Computed values

| Compound | Space group | Case | Theory | Remark | Result | measured |
|---|---|---|---|---|---|---|
| BiSbSTe<sub>2</sub> | - | two-dimensional crystal, two layers, turned 180°, Te over Te | DFT-HSE06 | doubtful | ionization potential 6.34 eV | - |
| Pd<sub>2</sub>GeSi | Pmc2<sub>1</sub> | - | PET-MAD-S 1.6 (machine-learned potential) | - | G<sub>VRH</sub> 56.91 GPa; polycrystalline Young's modulus (Hill) 149.4 GPa; maximum zone-centre phonon frequency ω<sub>max</sub> of the modelled cell 334.0 cm⁻¹ | - |
| WO2 | - | sheet, two layers, turned 180°, O over W | DFT-PBE | - | conduction band minimum below the vacuum level 5.08 eV | - |
| MgCu2Si | P63/mmc | - | DFT-PBEsol | doubtful: it includes the strain energy of another functional's geometry | heat of formation -0.04 eV/atom | - |
| orthorhombic PtSi | Pnma | - | PET-MAD-S 1.6 (machine-learned potential) | - | volume 15.2 Å^3/atom | volume = 14.79 Å³/atom (diffraction) |
| Cd3ZnS2TeSe | Pm | 3 + 3 superlattice | DFT-PBE | - | mean Se–neighbor distance (4 nearest neighbors) 2.644 Å; mean Te–neighbor distance (4 nearest neighbors) 2.765 Å | - |
| InGaSe<sub>2</sub> | - | two-dimensional crystal, two layers, parallel, Se over Se | PBE+D3(BJ) | doubtful | ionization potential 5.83 eV | - |
| C | - | sheet, two layers, parallel, C over a hollow | DFT (LDA) | doubtful | work function Φ 4.52 eV | - |
| PbCl<sub>2</sub> | - | two-dimensional crystal, two layers, parallel, Cl over a deeper Cl | HSE06@PBE | - | calculated E<sub>g</sub> 3.86 eV | - |
| Ta<sub>2</sub>NbVC<sub>4</sub> | P-6m2 | 2 + 2 superlattice | DFT-PBE | - | heat of formation -0.17 eV/atom | - |
| ZrTaCP | P4/mmm | - | DFT (LDA) | - | calculated E<sub>g</sub> 0.00 eV | - |
| HfTiSi<sub>2</sub> | P2<sub>1</sub>/m | - | DFT-PBEsol | - | heat of formation -0.86 eV/atom | - |